Calculated properties

Calculations on Ni2AlAs (Pmn21) (+1.6% biaxial strain in the (001) plane) with r2SCAN meta-GGA yield a density of states within about 0.2 eV of the Fermi energy of 0.298 states/eV per atom.

With GGA-PBEsol, we obtain for ZnCd2MgO4 (No. 38) ((001) biaxial strain, ε = -3.6%) a maximum distance from O to its first-shell neighbors of 2.188 angstrom and an ε⊥ (normal to the (001) plane) of 5.243 %.

With PBE+D3(BJ), we obtain for ZnGaAlO4 (No. 160) (remark: doubtful) a hole effective mass mh* harmonically averaged over directions of 1.188 mₑ.

Calculations on KNaGeF6 (No. 216) with GGA-PBEsol yield a calculated smallest valence-to-conduction band gap at the same k-point of 5.952 eV.

With HSE03, we obtain for a freestanding sheet of GeSb2STe3 (-1.5% in-plane uniaxial strain perpendicular to the shortest lattice vector) a calculated E_gap of 0.50 eV.

With PET-OMat-S (machine-learned potential), we obtain for Ti3ZrSi4 (No. 6) (under an applied pressure of 8 GPa) a volume of 14.9 Å³/atom.

Calculations on NbHfN2 (No. 40) with PET-MAD-S 1.6 (machine-learned potential) yield a shear modulus (VRH average) of 184.1 GPa, a Young's modulus E in the Hill approximation of 436.2 GPa, a highest zone-center phonon frequency of the computed cell of 674.1 1/cm, an energy relative to the P-6m2 ordering of 2.218 meV atom⁻¹, a ν_VRH of 0.185 and a speed of sound (longitudinal, polycrystalline) of 6.515 km/s.

Calculations on SnSiC2 (No. 186) ((0001) biaxial strain, ε = -0.8%) with GGA-PBEsol yield a total energy per atom referenced to zero strain of 2.211 meV atom⁻¹ and a direction-averaged in-plane stress σip (positive for tension) of -3.391 GPa.

With MS2, we obtain for a sheet of WSeTe a calculated E_gap of 1.53 eV.

With GGA-PBEsol, we obtain for AlB2-type TiB2 (P6/mmm) an a of 3.019 angstrom, a cell parameter along the c axis of 3.186 angstrom, a theoretical density of 4.588 g/cm³ and a mean nearest-neighbor separation of 1.949 angstrom. As measured, it has a = 3.03 Å and a density of 4.4 g/cm³ (hexagonal).

With RPBE+D3, we obtain for SnGeSSe3 (P3m1) (remark: doubtful: the gap is so narrow that the bands may be inverted) an average electron effective mass of 0.39 mₑ.

With GW (G0W0 from PBE), we obtain for B3 AlP ((110) biaxial strain, ε = -0.5%) a calculated E_gap of 2.28 eV. Measurements on unstrained AlP (F-43m) find a band gap of 2.45 eV (300 K, indirect).

With GGA-PBE, we obtain for NiAs2O6 (No. 162) a largest atomic spin magnetic moment of 1.651 μ_B. In experiments on NiAs2O6 (P-31m), the ordered moment is 2.11 μB (for Ni).

With r2SCAN+D3(BJ), we obtain for InBNAs (No. 187) a volume of 18.3 Å³/atom.

With MACE-MPA-0 (machine-learned potential), we obtain for alpha-MoSi2 ((110) biaxial strain, ε = +1.5%) (remark: without LO-TO splitting) a highest Γ-point phonon frequency of 375 1/cm. In the lab, unstrained MoSi2 (I4/mmm) shows a highest zone-centre phonon of 440 cm⁻¹ (Raman scattering).

Calculations on CsAuBr3 (I4/mmm) (on the lattice of CsAuI3) with r2SCAN meta-GGA yield a mean nearest-neighbor separation of 2.814 angstrom and a d_avg (Br site to first-shell neighbours) of 2.462 angstrom.